1. rocksalt RbBr in Fm-3m, +1.5% equibiaxial strain in (110): GW (G0W0 from PBE) calculated band gap Eg 6.57 eV; vs experiment: unstrained RbBr (Fm-3m): band gap 7.7 eV (single crystal)
2. cubic Ge₅SiN₈ in F-43m, -1% equibiaxial strain in (001): HSE06@PBE calculated band gap Eg 3.10 eV
3. orthorhombic Hf₂Mg₃O₇ in Cmc2₁: PBE0 calculated band gap Eg 6.95 eV
4. rhombohedral InScN₂ in R-3m, +1.5% uniaxial deformation along [0001], cell otherwise fixed: GLLB-SC calculated band gap Eg 3.03 eV
5. orthorhombic MoWN₂ in Pmma, uniaxial [010] strain of +2%: PBE calculated band gap Eg 0.00 eV
6. rhombohedral ZnSiN₂ in R3m: rSCAN calculated band gap Eg 1.00 eV
7. B3 AlP: PBE0 calculated band gap Eg 3.05 eV; vs experiment: band gap 2.45 eV (300 K, indirect)
8. ScBN2 in R3m: r²SCAN calculated band gap Eg 2.90 eV
9. orthorhombic VBaO₂S in Pmm2, non-spin-polarized: PBEsol calculated band gap Eg 0.00 eV
10. monoclinic Bi₂Cd₂S₄IBr in Cm, +3.6% equibiaxial strain in (001): PBEsol calculated band gap Eg 1.52 eV
11. tetragonal AlZr in P4/mmm, uniaxial [001] strain of -0.8%: PBEsol calculated band gap Eg 0.00 eV; vs experiment: unstrained AlZr (Cmcm): band gap 0 eV (metallic, no gap)
12. rhombohedral Cu₂OS in R-3m: PBE calculated band gap Eg 0.00 eV
13. 2H-WSe₂, uniaxial [0001] strain of -4.5%: GW (G0W0 from PBE) calculated band gap Eg 0.96 eV; vs experiment: unstrained WSe2 (2H, P63/mmc): band gap 1.3 eV (time-resolved ARPES)
14. tetragonal Bi₂MnSr in I-4m2, +2.25% uniaxial deformation along [110], cell otherwise fixed: B3LYP (remark: doubtful: the step to a band edge, which was taken from another method's bands, may not hold here) calculated band gap Eg 1.04 eV
15. orthorhombic AlB₃N₄ in Pmm2: PBE0@PBE calculated band gap Eg 5.31 eV
16. tetragonal Al₃InAs₄ in P-4m2: GW (G0W0 from PBE) calculated band gap Eg 1.76 eV
17. hexagonal MgNi₄Si in P-6m2, at p = 10 GPa: rSCAN calculated band gap Eg 0.00 eV
18. tetragonal Ga₂LuYO₆ in I-42m, at p = 10 GPa: HSE06@PBE calculated band gap Eg 5.55 eV
19. hexagonal V₃Sb₂Se₃ in P-62m, uniaxial [0001] strain of +1.2%: LDA calculated band gap Eg 0.00 eV
20. cubic ZnS, uniaxial [111] strain of +0.75%: GW (G0W0 from PBE) calculated band gap Eg 3.30 eV; vs experiment: unstrained ZnS (sphalerite, F-43m): band gap 3.7 eV (0 K)
21. wurtzite BN, +3% equibiaxial strain in (0001): GW (G0W0 from PBE) calculated band gap Eg 6.94 eV; vs experiment: unstrained BN (h-BN, P63/mmc): band gap 6.1 eV
22. MgCd2ZnTe4 in I-4, -0.5% biaxial strain in the (001) plane: HSE06@PBE calculated band gap Eg 1.82 eV
23. 4H-SiC in P63mc, started as P63mc: PBEsol calculated band gap Eg 2.11 eV; vs experiment: band gap 3.27 eV (4H, indirect)
24. cubic ZrO₂ in Fm-3m: PBEsol0 calculated band gap Eg 5.66 eV; vs experiment: band gap 5.8 eV (cubic fluorite, indirect)
25. InAlP2 in P-4m2, -0.8% biaxial strain in the (001) plane: GW (G0W0 from PBE) calculated band gap Eg 2.15 eV; vs experiment: In0.5Al0.5P (zincblende random alloy, F-43m): smallest direct gap 2.6 eV (film, low-temperature optical absorption)
26. orthorhombic MnCs₂Te₂ in Ibam, uniaxial [010] strain of -1.5%: HSE06 calculated band gap Eg 2.70 eV
27. Y₂Te₂S, ultrathin sheet: PBE+rVV10L calculated band gap Eg 0.70 eV
28. rocksalt SnTe, uniaxial [110] strain of +0.8%: vdW-DF-cx calculated band gap Eg 0.00 eV; vs experiment: unstrained SnTe (rock salt, Fm-3m): band gap 0.18 eV
29. orthorhombic MnV₃ in Cmmm: r²SCAN calculated band gap Eg 0.00 eV
30. BaCu3O4 in Cmmm, +3.6% shear strain between [100] and [001]: PBE+D3 calculated band gap Eg 0.00 eV
31. orthorhombic Al₃As₂Sb in Imm2, -1% equibiaxial strain in (001): HSE06@PBE calculated band gap Eg 1.60 eV
32. SiGeC14 in Imm2: HSE06@PBE calculated band gap Eg 2.54 eV